First-principles data

At the DD-r2SCANH level, Ca2LaTaO6 (C2/m) shows a calculated smallest direct gap of 6.176 eV.

According to DFT-r2SCAN, rhombohedral Ba2BiSbO6 (at 2 GPa) has a calculated smallest direct gap of 3.369 eV.

According to TPSSh, rhombohedral KAg2InCl6 (R-3, No. 148) has a calculated smallest direct gap of 3.522 eV.

At the HISS+SOC level, orthorhombic Al3BP4 (Pmm2, No. 25) shows a calculated smallest direct gap of 2.007 eV.

According to OFR2, tetragonal rubidium oxide (P42/mnm, No. 136) has a calculated smallest direct gap of 0.321 eV.

According to DFT-HSE06, tetragonal TiSiC2 (P-4m2, No. 115) (at 6 GPa) has a calculated smallest direct gap of 1.533 eV.

At the DFT-HSE06 level, ScGaZnO4 (R3m) shows a calculated smallest direct gap of 4.213 eV.

At the WC level, monoclinic Rb2H2S (C2/c, No. 15) (in the unit cell of K2H2S) shows a calculated smallest direct gap of 3.597 eV.

According to DFT-HSE06, orthorhombic tungsten dichloride dioxide (Pmc21, No. 26) (ε_biax = -3% in the (100) plane, all other strains zero) has a calculated smallest direct gap of 2.598 eV. Experimentally, unstrained WO2Cl2 (Cc) has a band gap of 2.8 eV (UV-vis diffuse reflectance).

At the r2SCAN+rVV10 level, tetragonal K2CdSnS4 (I-42m, No. 121) (+1% biaxial strain parallel to (110)) shows a calculated smallest direct gap of 2.637 eV.

According to DFT-HSE06, Cs2SnH6 (Fm-3m) has a calculated smallest direct gap of 3.135 eV.

According to HISS, orthorhombic Y2AlN3 (Immm, No. 71) (+1.6% biaxial strain parallel to (010)) has a calculated smallest direct gap of 2.915 eV.

At the DFT (LDA) level, cubic Rb3TeH (Pm-3m, No. 221) shows a calculated smallest direct gap of 2.566 eV.

At the DFT-HSE06 level, hexagonal CaSiTeO6 (P-6c2, No. 188) (+4.5% [0001] uniaxial strain) shows a calculated smallest direct gap of 5.594 eV.

According to HISS, tetragonal BaY2ZnSe5 (I4/mcm, No. 140) has a calculated smallest direct gap of 1.736 eV.

At the DD-r2SCANH level, RbLiMgCl4 (I4mm) shows a calculated smallest direct gap of 8.204 eV.